BaPt4In6 [I-42m], (001) surface, 10.0 Å film by r²SCAN+D3(BJ)-ATM (remark: doubtful) => near-Fermi-level density of states (DOS, window half-width ≈ 0.2 eV) 0.639 states/eV per atom
KICl2 [C2/c] by hybrid DFT (HSE06) => volume 40.0 A^3/atom [measured: KICl2 (P21/c): volume 33.47 Å³/atom (diffraction)]
CaMgAuAl [C2/m], (100) surface, 10.3 Å film by DFT (r2SCAN) => vacuum work function 2.41 eV
lithium hypomanganate (Li3MnO4) [Pmn21] by DFT (PBEsol) => arithmetic mean of the Voigt and Reuss shear moduli 31.72 GPa, polycrystalline Young's modulus (Hill) 82.19 GPa, largest single-site spin moment (m_max) 1.480 μ_B, VRH Poisson's ratio 0.296
niobyl arsenate (NbAsO5) [P4/n], Hf_Nb, 1 in 4 by TASK => net spin magnetic moment per cell 0.998 μ_B, largest single-site spin moment (m_max) 0.604 μ_B
α-Ga2O3 [R-3c] by DFT (r2SCAN) => formation energy -2.10 eV atom⁻¹ [measured: Ga2O3 (β, monoclinic, C2/m): formation enthalpy -1089.1 kJ/mol]
Ca2MoO5 [C2] by PET-OMAD-S (machine-learned potential) => softest optical mode frequency at q = 0 (negative if unstable) 156.0 cm⁻¹
InGa3AlP5 [Imm2], (100) surface, 5.9 Å film by DFT (PBEsol) => ⟨dNN⟩ 2.369 Å, geometric slab thickness excluding atomic radii 4.501 Å, shortest interatomic distance d_min 2.331 Å
Ti6Ga2N [P4/mmm] by DFT (r2SCAN) => a 4.076 Å, cell length c 8.009 Å
Sc3ZnS [Cmcm] by DFT (PBEsol) => near-Fermi-level density of states (DOS, window half-width ≈ 0.4 eV) 0.752 states/eV per atom, arithmetic mean of the Voigt and Reuss shear moduli 45.32 GPa, polycrystalline Young's modulus (Hill) 115.1 GPa, VRH Poisson's ratio 0.270, polycrystalline longitudinal sound velocity 6.010 km/s, transverse sound velocity vt of the polycrystalline aggregate 3.373 km/s
Ca3SnSe4 [Pm-3m] by vdW-DF3-opt2 => formation energy -1.74 eV atom⁻¹
YZn2Ga2 [I4/mmm], (100) surface, 10.1 Å film by vdW-DF3-opt2 (remark: doubtful) => near-Fermi-level density of states (DOS, window half-width ≈ 0.2 eV) 0.537 states/eV per atom
Ta5Si3N [P63/mcm], neutral V_Ta (8-fold site), 36-atom cell, from the pure elements by r²SCAN+SOC (remark: doubtful: it includes the strain energy of another functional's geometry) => ΔEf 1.40 eV
Li3Ta2NbCo3Al3 [Imm2] by DFT (PBEsol) (remark: doubtful) => orientationally averaged effective hole mass (harmonic average) 0.419 m₀
Nb5Mo5Si6 [P1] by r²SCAN+SOC => near-Fermi-level density of states (DOS, window half-width ≈ 0.4 eV) 0.547 states/eV per atom
Pd9Cu2Bi [P4/mmm], neutral V_Pd (site 2 of 4), 24-atom cell by DFT (r2SCAN) => average outward relaxation of the first-neighbor shell around the defect -0.053 Å, largest displacement of a host atom 0.124 Å
Ag2AlBSe4 [I-4], (100) surface, 11.5 Å film by HSE03 => calculated lowest direct bandgap 1.405 eV
K2LiAlP2 [Ibam] by DFT-LDA => CBM effective mass 0.52 m₀
Hf4Zr2CN5 [C2/m], (010) surface, 4.8 Å film by DFT (PBEsol) => surface energy γ 3.16 J/m^2
Zn5S4Se [I-4m2], (100) surface, 3.8 Å film by hybrid DFT (HSE06) => calculated VBM–CBM gap 3.72 eV
NaCaP [F-43m] by r²SCAN+D3(BJ) (remark: doubtful) => orientationally averaged effective hole mass (harmonic average) 3.323 m₀
YSc4AlN6 [Pm], neutral Y_Sc (site 1 of 4), 24-atom cell, from the pure elements by vdW-DF-cx (remark: doubtful: it includes the strain energy of another functional's geometry) => ΔEf 1.12 eV
KCuH2 [I-42d], Zn substituting for Cu, 1 in 8 by DFT-LDA (remark: doubtful) => substitutional energy 1.56 eV
Co2FeSi [Fm-3m], Ni_Si, 1 in 8 by AM05 => near-Fermi-level density of states (DOS, window half-width ≈ 0.4 eV) 1.000 states/eV per atom, spin polarisation in the vicinity of the Fermi level -58.76 %, net spin magnetic moment per cell 42.5 μ_B, largest single-site spin moment (m_max) 2.735 μ_B
La2Pd2Cu [Immm], (100) surface, 4.5 Å film by DFT (PBEsol) => ⟨dNN⟩ 2.639 Å, geometric slab thickness excluding atomic radii 2.910 Å, shortest interatomic distance d_min 2.486 Å
Cs4RbCuSb2 [R-3m], (11-20) surface, 12.7 Å film by r²SCAN+rVV10 => calculated lowest direct bandgap 0.538 eV
4Hc-TaSe2 [P63mc], Na substituting for Ta (site 1 of 2), 1 in 12 by optB88-vdW (remark: doubtful: it includes the strain energy of another functional's geometry) => substitutional energy 1.77 eV
La2Y2Sc2O9 [Cm], neutral Y_La (site 1 of 2), 30-atom cell, from the pure elements by vdW-DF-C09 (remark: doubtful: it includes the strain energy of another functional's geometry) => ΔEf -0.37 eV
Bi3Sb3S2Te7 [P1] by rVV10 => CBM effective mass 0.17 m₀
Sr3V2O8 [C2] by PET-OMat-S (machine-learned potential) (remark: without LO-TO splitting) => top zone-centre optical mode 863 cm⁻¹
manganese gallium sulfide (MnGa2S4) [R3m], 2D form, 1 layer by DFT-LDA (remark: doubtful) => vacuum work function 5.75 eV
MnCdAl4O8 [F-43m] by TM (remark: doubtful) => orientationally averaged effective hole mass (harmonic average) 1.750 m₀